{"compound": "AgNiAu2", "space_group": "F-43m", "method": "PBE", "average volume per atom [Å³/atom]": 16.3}
{"compound": "SnIn5", "space_group": "C2/m", "system": "+0.75% biaxial strain in the (010) plane", "method": "PBE", "average volume per atom [Å³/atom]": 28.1}
{"compound": "TiSnSe4", "space_group": "P-3m1", "method": "rev-vdW-DF2", "average volume per atom [Å³/atom]": 24.0}
{"compound": "CoCaSi2O6", "space_group": "C2/c", "system": "+2% uniaxial strain along [010]", "expt.": "unstrained CoCaSi2O6 (C2/c): volume = 11.09 Å³/atom (diffraction)", "method": "MACE-MPA-0 (machine-learned potential)", "average volume per atom [Å³/atom]": 11.7}
{"compound": "AlGaY4As6", "space_group": "P3m1", "method": "r2SCAN", "average volume per atom [Å³/atom]": 29.9}
{"compound": "AlGaIn2O6", "space_group": "P-6m2", "system": "+3% uniaxial strain along [0001]", "method": "MACE-MPA-0 (machine-learned potential)", "average volume per atom [Å³/atom]": 11.8}
{"compound": "Ca2N", "space_group": "R-3m", "expt.": "volume = 24.02 Å³/atom (298 K, diffraction)", "method": "MS2", "average volume per atom [Å³/atom]": 24.2}
{"compound": "Pd2Ge", "space_group": "P63/mmc", "method": "PBE", "average volume per atom [Å³/atom]": 15.3}
{"compound": "FeCoPt2", "space_group": "I-4m2", "method": "MACE-MPA-0 (machine-learned potential)", "average volume per atom [Å³/atom]": 13.8}
{"compound": "La2ScAlO6", "space_group": "I4/m", "method": "r2SCAN", "average volume per atom [Å³/atom]": 12.0}
{"compound": "Mg3Sb2", "space_group": "P-3m1", "expt.": "volume = 26.18 Å³/atom (diffraction)", "method": "PBEsol", "average volume per atom [Å³/atom]": 25.8}
{"compound": "Ti3GeO8", "space_group": "Pm", "method": "PET-OMAD-S (machine-learned potential)", "average volume per atom [Å³/atom]": 16.1}
{"compound": "PbSnSi2Ge4", "space_group": "I-4", "method": "r2SCAN", "average volume per atom [Å³/atom]": 25.2}
{"compound": "Sn3Ni3Sb", "space_group": "Cm", "system": "+0.5% biaxial strain in the (100) plane", "method": "vdW-DF-C09", "average volume per atom [Å³/atom]": 18.0}
{"compound": "InYF6", "space_group": "P4/mmm", "system": "-0.75% biaxial strain in the (110) plane", "method": "r2SCAN+SOC", "average volume per atom [Å³/atom]": 19.0}
{"compound": "Ti2S3O", "space_group": "Amm2", "system": "+1.6% uniaxial strain along [010]", "method": "LDA", "average volume per atom [Å³/atom]": 15.9}